Calculated properties

According to DFT (r2SCAN), PdSnTe [F-43m] has a formation enthalpy of -0.3 eV/atom. At the HSEsol level, Ba2NiTeO6 [Fm-3m] (remark: not the ground state) shows a cell volume per atom of 13 Å³ per atom. When Ba2NiTeO6 (R-3m) is measured, the volume is 13.87 Å³/atom (diffraction). According to DFT-PBEsol, Y$_4$AsP$_2$Se [P2/m] (+1.5% biaxial strain in the (001) plane) (remark: without LO-TO splitting) has a top zone-centre optical mode of 298 cm^-1. According to PET-OMAD-S (machine-learned potential), Hf3NbC4 [Pm-3m] has a longitudinal sound speed in the polycrystalline material of 6.292 km s⁻¹, a v$_t$ (polycrystal) of 3.735 km s⁻¹ and a Debye temperature (elastic) of 539.6 K. At the PET-OMAD-S (machine-learned potential) level, gamma-MoC [P-6m2] (+1% biaxial strain in the (10-10) plane) (remark: without LO-TO splitting) shows a top zone-centre optical mode of 580 cm^-1. According to DFT (LDA), SrBeSbH [P3m1] has a formation enthalpy of -0.7 eV/atom. At the DFT (LDA) level, intermetallic Ir$_3$Co [Pm$\bar{3}$m] shows a D(E) averaged from about 0.2 eV below to about 0.2 eV above E$_F$ of 1.408 states/eV per atom. At the SevenNet-0 (machine-learned potential) level, CdSiF$_6$ [Fm$\bar{3}$m] shows a lowest optical-branch frequency at the BZ center (negative for an imaginary mode) of -55.18 cm^-1. At the optB86b-vdW level, intermetallic Rh$_2$AuZn$_3$ [Cmmm] shows a formation enthalpy of -0.4 eV/atom. At the DFT-PBEsol level, KNaCdSnS$_4$ [I$\bar{4}$] shows an orientationally averaged effective hole mass (harmonic average) of 0.836 m_e, a G$_{Hill}$ of 9.95 GPa, a Young's modulus (Voigt–Reuss–Hill average) of 26.51 GPa, an elastic constant C$_{11}$ of 64.53 GPa, an elastic constant C$_{12}$ of 27.02 GPa and an elastic constant C$_{13}$ of 20.88 GPa. At the PBEsol+DMFT level, intermetallic RhNiCu$_2$ [Pmm2] shows a maximum long-time d-shell magnetic moment in the paramagnetic phase of 0.284 Bohr magnetons, a highest instantaneous on-site magnetic moment of the d electrons of 1.199 Bohr magnetons and a QP mass enhancement of 1.548. According to hybrid DFT (HSE06), ScGaAl2N4 [Cmmm] (+1% biaxial strain in the (100) plane) has a computed VBM–CBM gap of 3.5 eV.